crystal & symmetry & system & experiment & method & average volume per atom [Å³ per atom] \\
\hline
ordered Si$_{0.5}$Ge$_{0.125}$Sn$_{0.375}$ & R3m & -0.8% (0001) biaxial strain & - & PET-MAD-S 1.6 (machine-learned potential) & 25.3 \\
ScAlN2 & I41/amd & - & - & PBE & 10.2 \\
GeBeSeTe & P-6m2 & - & - & rev-vdW-DF2 & 26.7 \\
Ni2CuSn & Amm2 & - & Ni2CuSn (Fm-3m): volume 13.05 Å³/atom (diffraction) & CHGNet 0.3.0 (machine-learned potential) & 13.3 \\